At the r2SCAN+SOC level, the CaGe2Pt4 (001) surface [P42/mnm] (3.9 Å slab) (remark: doubtful: it includes the strain energy of another functional's geometry) shows a surface energy γ of 1.29 J m-2.

According to DFT-r2SCAN, the Ge (100) surface [P42/mnm] (d_slab = 11.2 Å, hydrogen termination) has a conduction band minimum below the vacuum level of 3.40 eV.

At the DFT-r2SCAN level, TiW7 [P-4m2] shows a density of states within about 0.4 eV of the Fermi energy of 0.624 states/eV per atom.

According to MACE-MPA-0 (machine-learned potential), SrNi2In2 [C2/m] has a mean atomic volume of 22.3 Å3/atom.

At the DFT-r2SCAN level, B31Mg8Ni [Cm] shows a lattice parameter a of 11.29 Å, a length of lattice vector b of 8.724 Å and a c-axis lattice parameter of 9.195 Å.

At the DFT-r2SCAN level, C4Si2Ti5W [P3m1] shows a lattice parameter a of 3.070 Å and a c-axis lattice parameter of 17.53 Å.

According to DFT-r2SCAN, C2Ge2Si3Sn [Pm] has a theoretical electronic band gap of 0.00 eV.

At the WC level, the Au4NiSn10 (0001) surface [R-3m] (19.9 Å slab) (remark: doubtful: it includes the strain energy of another functional's geometry) shows a surface energy γ of 0.52 J m-2.

At the r2SCAN+rVV10 level, a neutral selenium vacancy (site 7 of 8) in PtS2Se8Sn4 [P3m1] (45-atom supercell) shows a total spin moment per cell of 0.000 μB and a maximum spin magnetic moment on a single atom of 0.000 μB.

At the r2SCAN+rVV10 level, a tin-on-antimony substitution in Bi2S3Sb2 [R-3m] (1-in-8 replacement) shows a ΔE_sub of 0.59 eV.

At the DFT-PBEsol level, the Mo2N4TiV (11-20) surface [P-6m2] (7.0 Å slab) shows a WF of 3.91 eV.

At the DFT-r2SCAN level, BMo [Pnma] shows a K_0 of 322 GPa. Experiment gives BMo (I41/amd) a bulk modulus of 311 GPa (powder, angle-dispersive X-ray diffraction in a diamond anvil cell).

At the DFT-HSE06 level, a (001)-oriented film of AsFe (~9 Å thick, outermost As replaced by P) shows a density of states within about 0.2 eV of the Fermi energy of 0.289 states/eV per atom, a spin polarisation in the vicinity of the Fermi level of 0.34 % and a maximum spin magnetic moment on a single atom of 2.755 μB.

At the DFT-r2SCAN level, Ti substituting for Ta in TaNbW4 [P-3m1] (1 in 6) shows a ΔE_sub of 0.10 eV.

According to DFT-r2SCAN, Ag2AlGaSe6Zn2 [P1] has a ΔE_f of -0.69 eV per atom.

According to DFT-PBEsol, the CHf2Si (11-20) surface [P63/mmc] (4.9 Å slab) has a density of states within about 0.2 eV of the Fermi energy of 0.717 states/eV per atom.

According to DFT-PBEsol, the (100) surface of Hf2TiGa2 [P4/mbm] (10.4 Å film) has a WF of 3.99 eV.

At the DFT-r2SCAN level, the NbPd3Zr4 (110) surface [P4/mmm] (4.8 Å slab) shows a density of states within about 0.2 eV of the Fermi energy of 1.206 states/eV per atom.

At the DFT-PBEsol level, a gold-on-palladium substitution (next to 6 Pd, 1 Pt and 5 Sb) in Pd3PtSb [C2/m] (1-in-18 replacement) shows a ΔE_sub of 0.49 eV.

According to DFT-PBEsol, the (10-10) surface of PdNiGe [P-62m] (5.4 Å film) has a density of states within about 0.2 eV of the Fermi energy of 0.507 states/eV per atom.

According to PET-OMat-S (machine-learned potential), Cd2CuGaSTe3 [Cm] has a polycrystalline transverse sound velocity of 1.830 km/s and a Debye temperature from elastic constants of 197.6 K.

According to DFT-r2SCAN, a neutral selenium vacancy (5-fold site) in La3ScSe8Sr3 [R-3m] (30-atom cell, μ_i = μ_i(pure element)) has a formation energy of 5.06 eV.

At the MACE-MPA-0 (machine-learned potential) level, Ru substituting for Ir in Ti5TaIr2 [P-4m2] (1 in 8) shows a ΔE_sub of 1.08 eV.

According to DFT-r2SCAN, a silver-on-cadmium substitution in a sheet of CdI2 (1-in-16 replacement) has a total spin moment per cell of 1 μB and a maximum spin magnetic moment on a single atom of 0.174 μB.